[r2SCAN+rVV10 with independent particles and HSE06's gap, at 589 nm] SiTeS (P2₁/c): double refraction at 589 nm (if that is longer than the direct-gap wavelength) = 0.360, index of refraction at λ = 589 nm (if hν is below the direct bandgap) = 2.66
[r2SCAN+rVV10] Co₃InSn₂ (P6/mmm): cell volume per atom = 16.9 Å3/atom
[DFT (r2SCAN)] Sc2AlSi2 (P4/mbm): electron-phonon resistivity at 300 K = 26.8 uOhm cm
[DFT (r2SCAN)] CaMnTe₂ (P4̄m2): compression modulus = 33 GPa
[r2SCAN+rVV10] MgZn₂P₂ (P3̄m1): compression modulus = 82 GPa
[Boltzmann equation in r2SCAN+U] Mn3Cr(PO4)4 (P-1), temperature: 300: mean relative phonon linewidth at 300 K (BTE, r2SCAN+U) = 2.39 %, off-diagonal share of the phonon thermal conductivity at 300 K in an r2SCAN+U BTE calculation = 12.02 %
[r2SCAN's bands fitted to HSE06's (with spin-orbit coupling)] CsGaSe₃ (P2₁/c): bandgap of the input band structure (HSE06 with SOC) = 2.71 eV
[G0W0 with spin-orbit coupling] scheelite-type CaMoO₄ (I4₁/a): calculated band gap E_g = 5.95 eV [measured: band gap = 3.87 eV (powder, optical band gap)]
[DFT (r2SCAN)] Ho₄Mn₃RuSi₄ (Pm): cell volume per atom = 18.6 Å3/atom
[Boltzmann transport with scattering in proportion to the density of states (r2SCAN's bands fitted to HSE06's, with spin-orbit coupling)] 1T-SnS₂, temperature: 600, bands: hse06, doping: 19: thermopower at n = 10¹⁹ cm⁻³ and T = 600 K with a scattering rate proportional to the density of states = -383 uV/K, p-type Seebeck coefficient S (10¹⁹ cm⁻³, 600 K, DOS-proportional scattering) = 443 uV/K
[G₀W₀@r2SCAN (with r2SCAN's spin-orbit coupling added)] Zn₂GeSiAs₄ (I4̄): smallest direct bandgap in single-shot GW (G₀W₀) with spin–orbit effects = 1.49 eV, calculated offset of the smallest direct gap above the band gap in G0W0 with SOC = 0.07 eV
[r2SCAN+rVV10] Fe3Al8 (C2/c): cell volume per atom = 13.4 Å3/atom
[r2SCAN, harmonic] antiperovskite Ca₃GeN: one-dimensional root-mean-square displacement of germanium at 298 K from r2SCAN = 0.114 angstrom
[PBEsol, with HSE06's band energies] BaCdPF (P4/nmm): percentage of n-type resistivity due to acoustic-phonon scattering, rounded to the nearest 5% = 5 %, τ_m (electrons) = 16 fs, best-axis electron mobility from a full-matrix-element calculation = 130 cm²/Vs, magnitude of the Seebeck coefficient at an electron concentration of 10¹⁸ cm⁻³ in that model = 330 uV/K, electron density-of-states effective mass (HSE06) = 0.38 m₀, μ_e ⊥ c (tetragonal, trigonal or hexagonal) = 130 cm²/Vs
[hybrid DFT (HSE06)] BiCrO3 (C2/c): calculated min. direct gap = 3.10 eV
[r2SCAN+rVV10] Zn₂BeO₃ (Imm2): density = 5.29 g cm⁻³, E_hull (compound itself excluded from the hull) = 60 meV/atom, cohesive energy = 4.69 eV per atom
[DFT (r2SCAN)] Pd₈Au₂Ge (P4/mmm): formation energy per atom = -0.19 eV per atom
[DFT (PBEsol)] Ti4GaSn (P-6m2): density = 6.30 g cm⁻³, E_hull (compound itself excluded from the hull) = 34 meV/atom, DOS(E_F) = 1.11 per eV per atom
[hybrid DFT (HSE06)] GaOF (Pmn2₁): calculated min. direct gap = 4.11 eV, calculated E_g^SOC = 4.11 eV
[DFT (r2SCAN)] Sc₆CoTe₂ (P6̄2m), (112̄0) facet: specific surface energy = 0.93 J m-2
[DFT (r2SCAN)] T2-phase Nb₅GeB₂, (001) facet: vacuum work function = 4.51 eV
[anisotropic Eliashberg theory in r2SCAN] Ni₄CuAl₃ (P4/mmm): superconducting transition temperature from anisotropic Eliashberg theory in r2SCAN, including any correction for spin-orbit coupling = 0.0 K
[DFT (r2SCAN)] chalcopyrite CuGaTe2 (I-42d): G = 28 GPa, Young's modulus E = 72 GPa [measured: Young's modulus = 60.4 GPa (chalcopyrite, ultrasound)]
[r2SCAN+rVV10] Mg₂ZnS₃ (Cc): G = 24 GPa, Young's modulus E = 64 GPa
[a fit to the RPA's screening (on r2SCAN's bands)] Mg₃Ta₆O₁₁ (P3̄m1): reciprocal screening length = 1.41 Å⁻¹
[DFT (r2SCAN)] Zn₂SnSiN₄ (Pmn2₁): G = 93 GPa, Young's modulus E = 237 GPa
[hybrid DFT (HSE06)] Mg₃MoN₄ (Pmn2₁): largest eigenvalue of the κ_l tensor at 300 K (HSE06 + BTE) = 41.68 W/m·K
[Boltzmann equation in r2SCAN+rVV10] Ba4GeAs4 (P-43n): wave-like tunneling fraction of the lattice thermal conductivity at 300 K from the Boltzmann transport equation with r2SCAN = 21.66 %, ratio of maximum to minimum directional lattice thermal conductivity at 300 K from the Boltzmann transport equation with the r2SCAN functional = 1.00, smallest principal value of the lattice thermal conductivity tensor at 300 K from the Boltzmann transport equation with r²SCAN = 1.38 W/m·K, mean relative phonon linewidth at 300 K (BTE, r2SCAN) = 2.01 %, r²SCAN+rVV10 κ_l,avg at T = 300 K = 1.38 W/m·K
[PBEsol with the coupling to phonons] SnAsTe3 (R3m) (remark: relaxed again to a c axis 7% shorter than its try's): linear specific heat coefficient = 10.03 mJ/(mol K²)
[DFT (r2SCAN)] Y₂ZrN₃ (C2/m), (131) facet: specific surface energy = 1.28 J m-2
[phonons alone in r2SCAN, at 300 K] D03 Cu₃Al: electron mean free path λ at 300 K (r2SCAN, with any SOC correction) = 16.7 nm, phonon-limited electrical resistivity at 300 K (r2SCAN, including any spin-orbit correction) = 4.42 uOhm cm
[r2SCAN+rVV10] BiIn3Te2 (I4/mmm), (211) surface: specific surface energy = 0.51 J m-2